zeta-Fe2N-type tungsten semicarbide
functional: rev-vdW-DF2
volume: 12.5 Å³ per atom

WAl<sub>12</sub> [Im-3, cubic]
functional: rev-vdW-DF2
volume: 16.8 Å³ per atom

Magnéli phase Ti<sub>5</sub>O<sub>9</sub>
functional: rev-vdW-DF2
remark: open d shells are described poorly without a U
volume: 10.6 Å³ per atom
lab value: volume 10.61 Å³/atom (diffraction)

Nb<sub>5</sub>P<sub>3</sub> [Pnma, orthorhombic]
functional: rev-vdW-DF2
volume: 15.7 Å³ per atom

Ni<sub>4</sub>B<sub>3</sub> [Pnma, orthorhombic]
functional: rev-vdW-DF2
volume: 8.3 Å³ per atom
lab value: volume 8.36 Å³/atom (diffraction)

Ni<sub>2</sub>H [P-3m1, trigonal]
functional: rev-vdW-DF2
volume: 7.8 Å³ per atom

Nb<sub>3</sub>Cl<sub>7</sub> [Cmce, orthorhombic]
functional: rev-vdW-DF2
volume: 23.0 Å³ per atom
lab value: volume 22.77 Å³/atom (diffraction)

α-Zr [P63/mmc]
functional: rev-vdW-DF2
volume: 22.9 Å³ per atom
lab value: volume 23.28 Å³/atom (diffraction)

MoF<sub>5</sub> (molybdenum pentafluoride) [C2/m, monoclinic]
functional: rev-vdW-DF2
remark: has imaginary modes; open d shells are described poorly without a U
volume: 14.8 Å³ per atom
lab value: volume 14.65 Å³/atom (diffraction)

Pd2B [Pnnm]
functional: rev-vdW-DF2
volume: 12.7 Å³ per atom
lab value: volume 12.47 Å³/atom (diffraction)

B31 rhodium silicide
functional: rev-vdW-DF2
volume: 13.8 Å³ per atom
lab value: RhSi (P21/c): volume 13.04 Å³/atom (diffraction)

TaCl<sub>5</sub> (tantalum pentachloride) [C2/m, monoclinic]
functional: rev-vdW-DF2
remark: has imaginary modes
volume: 26.8 Å³ per atom
lab value: volume 26.38 Å³/atom (193 K, diffraction)